* chalcopyrite CuGaS₂: BLYP, under hydrostatic pressure bulk modulus 62 GPa [observed: bulk modulus 96 GPa]